DFT results

Crystal; Space group; Case; Theory; Remark; Result; observed
Fe3Ag; Pm-3m; -; PET-OMat-S (machine-learned potential); without LO-TO splitting; ω_max(Γ) 252 cm^-1; -
scheelite-type MoBaO₄; -; -; WC; -; mean atomic volume 16.3 Å³ per atom; volume 16.67 Å³/atom (298 K, diffraction)
In₂Ni₃Sb₂; C2/m, No. 12; (001) biaxial strain, ε = -1.5%; LAK; -; calculated energy gap 0.00 eV; -
Zr₂Ge₂SO; P4mm, No. 99; -; GGA-PBEsol; doubtful: it includes the strain energy of another functional's geometry; E_form -1.36 eV per atom; -
pre-perovskite PbTiO3; I4/m; -3% biaxial strain in the (001) plane; GGA-PBE; -; "lattice parameter along the a axis 12.30 Å; c lattice constant 3.860 Å; mass per unit volume 6.894 g cm⁻³; mean NN distance 1.929 Å; shortest center-to-vertex distance in the O coordination polyhedron 1.777 Å; maximum first-shell bond length around oxygen 1.985 Å"; "unstrained PbTiO3 (I4/m): a = 12.385, c = 3.82 Å (293 K, synchrotron powder diffraction); unstrained PbTiO3 (macedonite, tetragonal perovskite, P4mm): density 7.82 g/cm³"
SiZrO₄; Cmmm, No. 65; -; PBE+U; -; mean atomic volume 10.6 Å³ per atom; SiZrO4 (I41/amd): volume 10.95 Å³/atom (diffraction)
GeZrSi₂O₈; I4̄, No. 82; -; GGA-PBEsol; -; CBM effective mass 0.40 m_0; -
LiPtIn2; Fm-3m; -; PET-OMAD-S (machine-learned potential); without LO-TO splitting; ω_max(Γ) 302 cm^-1; -
ordered Si₀.₅Ge₀.₅; P3m1, No. 156; +1% uniaxial deformation along [0001]; PET-OMAD-S (machine-learned potential); -; mean atomic volume 21.4 Å³ per atom; -
BiTaK₂O₆; Fm3̄m, No. 225; with the lattice vectors of K₂TaNbO₆; r²SCAN; doubtful: two programs disagree under PBEsol; lowest Γ-point phonon frequency excluding acoustic modes (imaginary reported as negative) 49.98 cm^-1; -
ordered Ta₀.₅Nb₀.₅MnRu₂; R3̄m, No. 166; -; GGA-PBEsol; -; calculated energy gap 0.00 eV; -
α-TiCl3; R-3; -; rev-vdW-DF2; -; "mass per unit volume 2.864 g cm⁻³; mean NN distance 2.413 Å; lattice parameter along the a axis 5.956 Å; c lattice constant 17.46 Å; mean bond length between the Ti site and its 6 nearest neighbours 2.413 Å"; density 2.66 g/cm³ (α, 293 K, pycnometry), a = 6.122, c = 17.5 Å (α, hexagonal axes of rhombohedral cell)
ordered RuGe₀.₂₅Si₀.₇₅; R3, No. 146; -; GGA-PBEsol; -; calculated energy gap 0.19 eV; -
ordered HgS₀.₂₅Se₀.₅Te₀.₂₅; P3m1, No. 156; -; r²SCAN; -; mean atomic volume 30.2 Å³ per atom; -
LiGaMo2O8; P-1; -3.6% biaxial strain in the (010) plane, other dimensions held; LDA; -; calculated lowest direct bandgap 3.178 eV; -
CsSb₂Se₄; P1̄, No. 2; (001) biaxial strain, ε = +2%; HSEsol; doubtful: the step to a band edge, which was taken from another method's bands, may not hold here; calculated energy gap 1.49 eV; -